Ta$_{5}$NbC$_{6}$(100) [C2/m, No. 12], 9.4 Å thick | DFT-PBEsol | work function φ 4.10 eV
CoSn2 [I4/mcm], (101) surface, 6.1 Å film | DFT-PBE | work function φ 4.30 eV
ThCd$_{3}$(0001) [P6$_{3}$/mmc, No. 194], 7.3 Å thick | DFT-PBEsol | work function φ 3.63 eV
SnCuO$_{2}$ [P4mm, No. 99], 2D form, 3-layer slab | PBE+D3(BJ)+U (remark: doubtful: the k-mesh, or the interpolation on it, may be too coarse) | work function φ 5.22 eV
rock-salt titanium nitride(001), 18.9 Å thick | DFT (r2SCAN) | work function φ 2.77 eV [experiment: TiN (Fm-3m): work function 4.5 eV]
ordered Hf$_{0.5}$Ti$_{0.5}$Te$_{2}$, neutral tellurium vacancy ($\mathrm{V_{Te}}$) (next to 2 Hf and 1 Ti) in a sheet, periodic cell with 36 atoms | DFT-PBEsol | work function φ 4.75 eV
TiS [P63/mmc], (10-10) surface, 11.1 Å film | DFT-PBE | work function φ 3.89 eV
IrPtO4 [Cmmm], (010) surface, 9.7 Å film | DFT-PBE | work function φ 6.26 eV
CaF2-type cobalt disilicide(111), 12.2 Å thick | DFT-PBE | work function φ 4.91 eV [experiment: CoSi2 (Fm-3m): work function 4.55 eV (polycrystal)]
BiSbSeTe$_{2}$, neutral antimony vacancy ($\mathrm{V_{Sb}}$) in a sheet, periodic cell with 35 atoms | PBE+D3(BJ) | work function φ 5.24 eV
VIr$_{3}$(100) [I4/mmm, No. 139], 7.6 Å thick | optB88-vdW | work function φ 4.61 eV
TiClF(11$\bar{2}$0) [P6$_{3}$/mmc, No. 194], 6.1 Å thick | DFT-PBEsol (remark: doubtful) | work function φ 3.88 eV
manganese sulfide(001) [Fm$\bar{3}$m, No. 225], 12.4 Å thick | DFT (LDA) (remark: not the ground state) | work function φ 4.34 eV
beta-cobalt aluminide(110), 11.9 Å thick | DFT-PBEsol | work function φ 4.97 eV
6R-tantalum diselenide, 2D form, 1L nanosheet | DFT (r2SCAN) | work function φ 4.72 eV [experiment: TaSe2 (P63/mmc): work function 5.5 eV (film, 4 layers, in-situ ultraviolet photoemission)]
C49 titanium disilicide(100), 7.0 Å thick | DFT-PBE | work function φ 4.28 eV [experiment: TiSi2 (Fddd): work function 4.53 eV (photoemission in ultrahigh vacuum)]
Au$_{4}$NI(100) [I$\bar{4}$m2, No. 119], 14.4 Å thick | DFT (r2SCAN) | work function φ 4.29 eV
C49 zirconium disilicide(001), 3.7 Å thick | DFT-PBE | work function φ 4.19 eV [experiment: ZrSi2 (Cmcm): work function 3.95 eV]
Zr2TiN3 [P-3m1], (10-10) surface, 8.2 Å film | DFT-PBEsol | work function φ 3.67 eV
RuNiSi$_{4}$(101) [P4/mmm, No. 123], 12.7 Å thick | DFT-PBEsol | work function φ 5.04 eV
NiAs-type lanthanum monoiodide(11$\bar{2}$0), 6.0 Å thick | DFT-PBE | work function φ 2.51 eV
InGaSe2, Pb substituting for In in a sheet, 1 in 9 | DFT (LDA) (remark: doubtful) | work function φ 4.96 eV
BeSiP$_{2}$(11$\bar{2}$0) [R3m, No. 160], 5.4 Å thick | PBE+D3 | work function φ 5.40 eV
orthorhombic platinum silicide(010) [Pnma, No. 62], 5.4 Å thick | r2SCAN+rVV10 | work function φ 4.95 eV [experiment: PtSi (Pnma): work function 5.4 eV (300 K)]